First-principles data

We ran PBEsol on HfVO4 [Pc] (-3% biaxial strain in the (001) plane) and found that its cell volume per atom is 10.0 Å³ per atom.

We ran PET-OMAD-S (machine-learned potential) on ZrVSi2 [Pmc21] and found that its cell volume per atom is 15.2 Å³ per atom.

Experimentally, unstrained SrTiO3 (Pm-3m) has a volume of 11.91 Å³/atom (diffraction). When cubic SrTiO3 [Pm-3m] (+1% uniaxial strain along [001]) is calculated with PBE, the cell volume per atom is 12.3 Å³ per atom.

We ran HSE06 on a nanosheet of Sb4S3Se3 (ε_biax = -1% in plane) and found that its theoretical energy band gap is 1.65 eV.

When MgZn3O4 [P3m1] (uniaxially strained by +0.8% along [1-100]) is calculated with WC, the electron effective mass m* is 0.21 m0.

In the lab, Y2O3 (Ia-3) shows a formation enthalpy of -1905.3 kJ/mol (298 K). When Y2O3 [P21/m] is calculated with vdW-DF-cx, the formation energy per atom is -3.88 eV/atom.

We ran PET-OMat-S (machine-learned potential) on L12 NiAu3 [Pm-3m] and found that its softest optical mode frequency at q = 0 (negative if unstable) is 77.97 cm⁻¹.

We ran PBE on Ti3Pt3GeSi2 [P-6] (shear strain of +1.12% between the [1-100] and [0001] directions) and found that its ⟨dNN⟩ is 2.517 angstrom, its shortest bond length from Ge to its first coordination sphere is 2.506 angstrom and its maximum first-shell bond length around germanium is 2.753 angstrom.

When TiSiO4 (titanium orthosilicate) [F-43m] (lattice fixed to that of SnSiO4) is calculated with PBEsol, the electron effective mass m* is 4.41 m0.

In experiments on CuCl2 (monoclinic layered, C2/m), the ordered moment is 0.5 μB (for Cu, 2 K, neutron powder diffraction). We ran r2SCAN+D3(BJ) on CuCl2 [P-3m1] and found that its DOS near EF (about ±0.2 eV) is 1.194 states/eV per atom, its ⟨vF⟩ is 1.235 10⁵ m/s, its spin polarization near the Fermi level is -100 %, its maximum spin magnetic moment on a single atom is 0.561 Bohr magnetons and its energy relative to the P4/mmm phase is -233.0 meV per atom.

In the lab, BiAlO3 (perovskite, R3c) shows a density of 8.201 g/cm³ (from unit-cell volume). When BiAlO3 [R3m] is calculated with r2SCAN, the ρ is 8.435 g/cm³, the ⟨dNN⟩ is 1.941 angstrom, the unit cell dimension a is 5.369 angstrom, the cell parameter along the c axis is 6.717 angstrom and the average nearest-neighbor distance at the 3-coordinate Bi site is 2.257 angstrom.

As measured, InN (P63mc) has a Debye temperature of 660 K (298 K). When rocksalt indium mononitride [Fm-3m] is calculated with PBEsol, the VRH Poisson's ratio is 0.255, the polycrystalline P-wave velocity is 6.123 km/s, the transverse sound velocity vt of the polycrystalline aggregate is 3.510 km/s and the Debye temperature from elastic constants is 499.3 K.

When Cd2SeTe [P-4m2] is calculated with PBEsol+D3(BJ), the formation energy per atom is -0.26 eV/atom.

When BaTaPO2 [P4/mmm] is calculated with SevenNet-l3i5 (machine-learned potential), the shear modulus (VRH average) is 77.89 GPa, the isotropic Young's modulus in the Voigt–Reuss–Hill (VRH) scheme is 197.8 GPa, the elastic tensor component C11 is 288.0 GPa, the elastic tensor component C12 is 116.0 GPa, the elastic tensor component C13 is 50.36 GPa and the elastic tensor component C33 is 283.6 GPa.

We ran rigid-ion Morse (force field) on SrSnO3 [Imma] (-4.5% biaxial strain in the (001) plane, other dimensions held) and found that its softest optical mode frequency at q = 0 (negative if unstable) is 80.77 cm⁻¹.

We ran PBEsol on Ga3As2Sb [I-4m2] and found that its elastic tensor component C44 is 45.59 GPa, its VRH Poisson's ratio is 0.249, its empirical Vickers hardness estimate is 5.532 GPa, its polycrystalline P-wave velocity is 4.502 km/s, its transverse sound velocity vt of the polycrystalline aggregate is 2.603 km/s and its Debye temperature from elastic constants is 295.8 K.

When Mn2CoAuGe2 [P-6m2] is calculated with MACE-MPA-0 (machine-learned potential) (remark: not the ground state; without LO-TO splitting), the top zone-centre optical mode is 244 cm⁻¹.

When ZrWC2 [Pmm2] (-3% uniaxial strain along [001]) is calculated with SCAN, the DOS near EF (about ±0.2 eV) is 0.660 states/eV per atom and the ⟨vF⟩ is 3.192 10⁵ m/s.

When a sheet of TaMoS4 (+1.5% biaxial strain in its plane) is calculated with PBEsol, the electron work function is 6.04 eV.

Experiment gives NiAs (P63/mmc) a volume of 14.07 Å³/atom (diffraction). When nickeline (nickel monoarsenide) [P63/mmc] is calculated with r2SCAN, the cell volume per atom is 14.1 Å³ per atom.

When Co4GeSi3 [R3] (uniaxially strained by +2% along [1-100]) is calculated with MACE-MPA-0 (machine-learned potential), the cell volume per atom is 11.2 Å³ per atom.

Measurements on unstrained C (graphite, P63/mmc) find a band gap of 0.0 eV (0 K). We ran r2SCAN+rVV10 on graphite (C) [P63/mmc] (+2% biaxial strain in the (0001) plane) and found that its theoretical energy band gap is 0.00 eV.

When HfZrSi2O8 [P2] is calculated with r2SCAN, the cell volume per atom is 10.0 Å³ per atom.

In the lab, BaSrTi2O6 (alloy, Pm-3m) shows a smallest direct gap of 3.96 eV (film, optical transmittance). We ran PBE0+D3(BJ)-ATM on BaSrTi2O6 (BST 50/50) [P4mm] and found that its theoretical Eg (direct) is 4.098 eV.